Calculated properties

With PBE+D3(BJ), we obtain for a 2D slab of HfSTe (P3m1) (4 monolayers) (remark: doubtful) a work function of 4.83 eV.

Calculations on a (010)-oriented surface of cobalt nickel silicide CoNiSi2 (Pmc21) (d_slab = 11.5 Å) with DFT-r2SCAN yield a work function of 4.17 eV.

Calculations on a (100)-oriented surface of Pd-Ni compound PdNi5 (C2/m) (d_slab = 15.1 Å) with DFT-PBEsol yield a work function of 4.73 eV.

With DFT-PBE, we obtain for a slab model of the (110) surface of Sc2BC2 (thickness t ≈ 9 Å) a work function of 3.28 eV.

Calculations on a 2D slab of palladium tungsten oxide PdWO4 (Cmmm) (2 monolayers) with rev-vdW-DF2 yield a work function of 6.69 eV.

Calculations on a (11-20)-oriented surface of molybdenum chromium nitride Mo3CrN4 (P-6m2) (d_slab = 4.2 Å) with DFT-r2SCAN (remark: doubtful) yield a work function of 4.07 eV.

Calculations on a (001)-oriented surface of Mg-Cu-Al compound MgCuAl2 (Cmcm) (d_slab = 14.2 Å) with DFT-PBE yield a work function of 4.38 eV.

With DFT-PBEsol, we obtain for the (100) surface of NbSiAs (P4/nmm) (6.9 Å film) a work function of 4.54 eV.

Calculations on a (001)-oriented surface of iron sulfide FeS (Pnma) (d_slab = 11.1 Å) with WC (remark: doubtful) yield a work function of 5.07 eV.

With PBE+D3(BJ), we obtain for a 2D slab of ZrSeTe (P3m1) (3 monolayers) (remark: doubtful) a work function of 4.88 eV.

Calculations on a (001)-oriented surface of gold antimonide AuSb2 (Pa-3) (d_slab = 13.6 Å) with revPBE yield a work function of 4.11 eV.

With r2SCAN+rVV10, we obtain for a (110)-oriented surface of body-centered cubic Ta (d_slab = 13.9 Å) a work function of 4.91 eV. In experiments on the (110) surface of Ta (Im-3m), the work function is 4.8 eV (bcc, (110) face).

Calculations on a (001) film of CuAuSn (about 13 Å thick ({001} on the underlying tetragonal axes), with Pb for the outermost Sn) with DFT-r2SCAN (remark: doubtful) yield a work function of 4.19 eV.

Calculations on the (10-11) surface of NiAl (P6/mmm) (10.5 Å film) with DFT-PBE yield a work function of 4.08 eV. Experimentally, NiAl (CsCl structure (B2), Pm-3m) has a work function of 4.81 eV ((110) face, photoemission low-energy cutoff).

Calculations on a (100)-oriented surface of orthorhombic PtGe (d_slab = 11.5 Å) with rev-vdW-DF2 yield a work function of 5.00 eV.

Calculations on a (110)-oriented surface of Ta-W-Mo compound TaWMo2 (Fm-3m) (d_slab = 4.5 Å) with DFT-PBEsol yield a work function of 4.55 eV.